With PBE, we obtain for Sn₂InAg₉ (P-6m2, #187) an a of 3.097 Å, a unit-cell edge length c of 28.81 Å, a ρ_calc of 9.180 g/cm3 and a nearest-neighbor distance averaged over all atoms of 2.947 Å.
With PBEsol, we obtain for rhombohedral AlLaO₃ (R-3c, #167) (-2% biaxial strain in the (0001) plane) an a of 5.246 Å, a unit-cell edge length c of 13.18 Å, a ρ_calc of 6.787 g/cm3, a nearest-neighbor distance averaged over all atoms of 1.997 Å, a minimum distance from Al to its nearest neighbors of 1.876 Å and a largest Al–ligand distance in the first coordination shell of 1.876 Å. Experiment gives unstrained AlLaO3 (pseudocubic, R-3c) a = 3.792 Å (298 K, pseudocubic cell). Experiment gives unstrained AlLaO3 (rhombohedral perovskite, R-3c) a density of 6.51 g/cm³.
Calculations on Os9Fe3B5 (Amm2) with PBE yield an a of 2.840 Å, a b of 15.58 Å and a unit-cell edge length c of 8.984 Å.
With PBEsol, we obtain for SnNiCuAg (R3m, #160) an a of 4.344 Å, a unit-cell edge length c of 21.81 Å, a ρ_calc of 9.752 g/cm3 and a nearest-neighbor distance averaged over all atoms of 2.566 Å.
Calculations on PtIrGe₂ (Pmc2₁, #26) (-1.2% biaxial strain in the (010) plane) with PBE yield an a of 3.680 Å, a b of 6.356 Å, a unit-cell edge length c of 5.538 Å, a ρ_calc of 13.66 g/cm3, a nearest-neighbor distance averaged over all atoms of 2.486 Å and a minimum distance from Ge to its nearest neighbors of 2.483 Å.
With PBE, we obtain for HfAl₂SnO₆ (P4/mmm, #123) an a of 3.708 Å, a unit-cell edge length c of 7.515 Å, a ρ_calc of 7.184 g/cm3, a nearest-neighbor distance averaged over all atoms of 1.998 Å, a minimum distance from Al to its nearest neighbors of 1.836 Å and a largest Al–ligand distance in the first coordination shell of 1.922 Å.
With PBEsol, we obtain for B-phase VO₂ (-3% uniaxial strain along [100]) an a of 11.52 Å, a b of 3.736 Å, a unit-cell edge length c of 6.378 Å, a ρ_calc of 4.183 g/cm3, a nearest-neighbor distance averaged over all atoms of 1.805 Å and a minimum distance from O to its nearest neighbors of 1.696 Å. As measured, VO2 (C2/m) has a = 12.093, b = 3.702, c = 6.433 Å (on the paper's own axes). As measured, unstrained VO2 (VO2(B), C2/m) has a density of 4.05 g/cm³.
Calculations on Ga2PCl (P-6m2) with rev-vdW-DF2 yield an a of 3.853 Å, a unit-cell edge length c of 17.93 Å, a ρ_calc of 2.966 g/cm3 and a nearest-neighbor distance averaged over all atoms of 2.475 Å.
With PBEsol, we obtain for a sheet of CoCrS2Br2 an a of 3.410 Å, a b of 4.512 Å, a nearest-neighbor distance averaged over all atoms of 2.321 Å, a distance between the outermost atomic planes of 5.492 Å, a minimum distance from Co to its nearest neighbors of 2.221 Å and a largest Co–ligand distance in the first coordination shell of 2.379 Å.
With PBE+D3(BJ), we obtain for AlBNAs (P-6m2, #187) an a of 3.253 Å, a unit-cell edge length c of 6.506 Å, a ρ_calc of 3.528 g/cm3 and a nearest-neighbor distance averaged over all atoms of 1.878 Å.
With PBEsol, we obtain for Ti₅C₂N₃ (R-3m, #166) (-2% biaxial strain in the (0001) plane) an a of 2.939 Å, a unit-cell edge length c of 37.20 Å, a ρ_calc of 5.469 g/cm3, a nearest-neighbor distance averaged over all atoms of 2.094 Å, a minimum distance from Ti to its nearest neighbors of 2.085 Å and a largest Ti–ligand distance in the first coordination shell of 2.116 Å.
With r2SCAN, we obtain for SnGePb₄ (P3m1, #156) (at 0.5 GPa) an a of 4.689 Å, a unit-cell edge length c of 11.66 Å, a ρ_calc of 7.630 g/cm3, a nearest-neighbor distance averaged over all atoms of 2.836 Å, a minimum distance from Sn to its nearest neighbors of 2.894 Å and a largest Sn–ligand distance in the first coordination shell of 2.934 Å.
Calculations on Sn₂KAsF₂ (P-6m2, #187) (at 2 GPa) with PBEsol yield an a of 3.784 Å, a unit-cell edge length c of 10.07 Å, a ρ_calc of 5.175 g/cm3, a nearest-neighbor distance averaged over all atoms of 2.740 Å and an average of the 6 shortest interatomic distances from the Sn site of 2.781 Å.
Calculations on ZnCdSSe (P3m1, #156) with PBE yield an a of 4.120 Å, a unit-cell edge length c of 6.759 Å, a ρ_calc of 4.827 g/cm3 and a nearest-neighbor distance averaged over all atoms of 2.442 Å.
With rVV10, we obtain for Sn2SSe (Amm2) an a of 4.267 Å, a b of 4.243 Å, a unit-cell edge length c of 11.87 Å, a ρ_calc of 5.387 g/cm3, a nearest-neighbor distance averaged over all atoms of 2.694 Å and a minimum distance from Sn to its nearest neighbors of 2.624 Å.
Calculations on LiH2OCl (Cmcm) (-0.75% biaxial strain in the (100) plane) with PBE yield an a of 7.746 Å, a b of 7.752 Å, a unit-cell edge length c of 7.593 Å, a ρ_calc of 1.760 g/cm3, a nearest-neighbor distance averaged over all atoms of 1.438 Å and a minimum distance from Li to its nearest neighbors of 2.010 Å. In the lab, LiH2OCl (Cmcm) shows a = 7.583, b = 7.681, c = 7.623 Å (diffraction, on the paper's own axes). In the lab, unstrained LiH2OCl (tetragonal, P42/nmc) shows a density of 1.78 g/cm³.
Calculations on Zn₃PbSe₂Te₂ (Cm, #8) (-1.2% biaxial strain in the (010) plane) with PBEsol yield an a of 15.30 Å, a b of 4.214 Å, a unit-cell edge length c of 7.146 Å, a ρ_calc of 6.215 g/cm3, a nearest-neighbor distance averaged over all atoms of 2.546 Å and a minimum distance from Se to its nearest neighbors of 2.419 Å.
Calculations on BiInSe (P3m1, #156) with PBE+D3(BJ) yield an a of 4.095 Å, a unit-cell edge length c of 22.78 Å, a ρ_calc of 8.085 g/cm3, a nearest-neighbor distance averaged over all atoms of 2.983 Å, a minimum distance from In to its nearest neighbors of 2.852 Å and a largest In–ligand distance in the first coordination shell of 3.155 Å.
Calculations on HfO2 (Pca21) with PBEsol yield an a of 5.205 Å, a b of 4.998 Å, a unit-cell edge length c of 5.021 Å, a ρ_calc of 10.70 g/cm3, a nearest-neighbor distance averaged over all atoms of 2.054 Å and a minimum distance from O to its nearest neighbors of 2.026 Å. When HfO2 (phase not stated) is measured, the density is 10.108 g/cm³ (X-ray diffraction).
Calculations on CoFe₇ (Immm, #71) with PBEsol yield an a of 2.798 Å, a b of 3.948 Å, a unit-cell edge length c of 15.84 Å, a ρ_calc of 8.540 g/cm3, a nearest-neighbor distance averaged over all atoms of 2.419 Å and a minimum distance from Fe to its nearest neighbors of 2.418 Å.
With PBE+U, we obtain for MnKCsO₃ (Cmcm, #63) an a of 6.415 Å, a b of 11.96 Å and a unit-cell edge length c of 5.692 Å.
Calculations on In₉ScLu₂ (P-3m1, #164) with PBE yield an a of 6.474 Å, a unit-cell edge length c of 8.000 Å, a ρ_calc of 8.167 g/cm3 and a nearest-neighbor distance averaged over all atoms of 3.225 Å.
With r2SCAN, we obtain for 51R-SiC an a of 3.078 Å, a unit-cell edge length c of 128.4 Å, a ρ_calc of 3.222 g/cm3, a nearest-neighbor distance averaged over all atoms of 1.885 Å and a minimum distance from Si to any other atom of 1.884 Å. In the lab, it shows a = 3.073, c = 128.17 Å (51R) and a density of 3.218 g/cm³ (51R, 300 K).
Calculations on AlGa₃AsP₂Sb (Pmm2, #25) with PBEsol yield an a of 4.003 Å, a b of 8.017 Å, a unit-cell edge length c of 5.663 Å, a ρ_calc of 4.521 g/cm3 and a nearest-neighbor distance averaged over all atoms of 2.422 Å.
Calculations on Ti₃NbSi₄ (Pmmm, #47) with PBE yield an a of 3.589 Å, a b of 4.387 Å, a unit-cell edge length c of 7.593 Å, a ρ_calc of 4.845 g/cm3 and a nearest-neighbor distance averaged over all atoms of 2.604 Å.
With PBE, we obtain for pyrochlore Hf₂Y₂O₇ (Fd-3m, #227) an a of 10.50 Å, a ρ_calc of 7.418 g/cm3, a nearest-neighbor distance averaged over all atoms of 2.128 Å, a minimum distance from Y to its nearest neighbors of 2.274 Å and a largest Y–ligand distance in the first coordination shell of 2.520 Å.
With r2SCAN+rVV10, we obtain for Al₄In₂N₃Sb₃ (P3m1, #156) (at 6 GPa) an a of 3.151 Å, a unit-cell edge length c of 24.22 Å, a ρ_calc of 5.938 g/cm3, a nearest-neighbor distance averaged over all atoms of 2.227 Å, a minimum distance from Sb to its nearest neighbors of 2.768 Å and a largest Sb–ligand distance in the first coordination shell of 3.151 Å.
With PBEsol, we obtain for a freestanding sheet of SnO (+1% uniaxial strain in its plane, at right angles to a shortest lattice vector) an a of 3.343 Å, a nearest-neighbor distance averaged over all atoms of 2.130 Å, a distance between the outermost atomic planes of 2.670 Å, a minimum distance from Sn to its nearest neighbors of 2.130 Å, a largest Sn–ligand distance in the first coordination shell of 2.162 Å and an in-plane transverse strain of -0.148 %.
Calculations on Rb₂GeSe₃ (C2/m, #12) with PBEsol yield an a of 13.93 Å, a b of 7.083 Å, a unit-cell edge length c of 10.01 Å, a ρ_calc of 3.924 g/cm3, a nearest-neighbor distance averaged over all atoms of 2.697 Å and a lattice angle β of the conventional cell of 124.6 °. Experiment gives Rb2GeSe3 (C2/m) a = 13.885, b = 7.133, c = 9.984 Å (X-ray diffraction, on the paper's own axes).
With r2SCAN, we obtain for cubic PbHfO3 (Pm-3m) an a of 4.119 Å.
Calculations on AlV₄C₃ MAX phase (+3% biaxial strain in the (0001) plane) with PBE yield an a of 3.013 Å, a unit-cell edge length c of 22.40 Å, a ρ_calc of 5.029 g/cm3, a nearest-neighbor distance averaged over all atoms of 2.152 Å, a minimum distance from C to its nearest neighbors of 2.025 Å and a largest C–ligand distance in the first coordination shell of 2.125 Å. Experiment gives unstrained AlV4C3 (P63/mmc) a = 2.93, c = 22.74 Å and a density of 5.16 g/cm³ (theoretical density from lattice parameters).
Calculations on PtFe₂Mn (Pmm2, #25) (+1.5% uniaxial strain along [010]) with PBE yield an a of 3.036 Å, a b of 4.228 Å, a unit-cell edge length c of 8.408 Å, a ρ_calc of 11.13 g/cm3, a nearest-neighbor distance averaged over all atoms of 2.561 Å and a minimum distance from Fe to its nearest neighbors of 2.505 Å.